Calculated properties

At the vdW-DF-cx level, Zn3In2S6 (space group #156) shows a calculated energy band gap of 0.09 eV. In experiments on it, the band gap is 2.74 eV (powder, diffuse reflectance). At the QSGW with the vertex level, YCd4O(BO3)3 (space group #8) (at the r²SCAN equilibrium geometry) shows a calculated energy band gap of 5.39 eV. At the HSEsol level, EuIn2As2 (space group P63/mmc) shows a calculated energy band gap of 0.00 eV. Experiment gives EuIn2As2 (P63/mmc) a band gap of 0.1 eV (doped, infrared interband onset). At the PBE0 level, Pd3P2S8 (space group #164) shows a calculated energy band gap of 3.44 eV. Experiment gives it an optical gap of 2.2 eV (trigonal, approximate). According to SCAN, BeAl2O4 (space group Pnma) has a calculated energy band gap of 7.40 eV. In the lab, BeAl2O4 (Pnma) shows a band gap of 9.0 eV (chrysoberyl, single crystal). According to HSE06, tetragonal TlInSe2 (space group I4/mcm) (on the r2SCAN+rVV10 structure) has a calculated energy band gap of 1.10 eV. As measured, TlInSe2 (I4/mcm) has a band gap of 1.22 eV (single crystal, 300 K, indirect). At the vdW-DF3-opt2 level, AgAuTe4 (space group P2/c) shows a calculated energy band gap of 0.00 eV. When AgAuTe4 (P2/c) is measured, the band gap is 0 eV (metallic, no gap). According to LC-ωPBE, LaOBr (space group #129) (at the r²SCAN equilibrium geometry) has a calculated energy band gap of 10.45 eV. In experiments on it, the band gap is 5.35 eV (powder, diffuse reflectance).